- Ga2SeS, sheet: DFT (r2SCAN) hole effective mass (harmonic mean over directions) 2.683 m_0
- TaMoSe4, sheet: DFT (PBE) density of electronic states g(E) within roughly 0.2 eV on either side of the Fermi level 0.564 states/eV per atom
- AuGaSeTe (space group No. 160): AM05 ΔHf -0.11 eV atom⁻¹
- alpha-cobalt sulphate, (100) in-plane biaxial strain of +2.4%: DFT (PBE) atomic volume 12.0 A^3/atom [experimental value: unstrained CoSO4 (Pnma): volume 11.45 Å³/atom (diffraction)]
- ordered Si0.5Sn0.5 (space group No. 25): PET-MAD-S 1.6 (machine-learned potential) lowest q = 0 optical phonon frequency ν_opt (minus sign if imaginary) 49.69 1/cm
- cubic Ag2O (space group Pn-3m), +1.6% uniaxial strain along [110]: DFT (PBE) ρ_calc 6.915 g/cc, average nearest-neighbor distance 2.083 Å, shortest bond length from O to its first coordination sphere 2.081 Å, maximum first-shell bond length around oxygen 2.085 Å, average strain perpendicular to the loading direction -0.798 % [experimental value: unstrained Ag2O (Pn-3m): density 7143 kg/m³ (290 K)]
- B2 CoAl (space group Pm-3m): DFT (PBEsol) density of electronic states g(E) within roughly 0.2 eV on either side of the Fermi level 0.425 states/eV per atom, avg. Fermi velocity vF 3.175 10⁵ m/s
- Na2TaNbO6 (space group No. 146): SevenNet-0+D3(BJ) (machine-learned potential) ΔHf -2.61 eV atom⁻¹
- RuRh (space group No. 221): DFT (PBE) ΔHf 0.51 eV atom⁻¹
- PbTiN2 (space group R-3m): PET-OMat-S (machine-learned potential) lowest q = 0 optical phonon frequency ν_opt (minus sign if imaginary) -180.3 1/cm
- ScPb2TaO6 (space group No. 38), (001) in-plane biaxial strain of +2%: HSE03 theoretical smallest valence-to-conduction band gap at the same k-point 3.758 eV
- AgAuSn (space group No. 139), +3% strain along [110], no Poisson relaxation: DFT (r2SCAN) theoretical bandgap energy 0.00 eV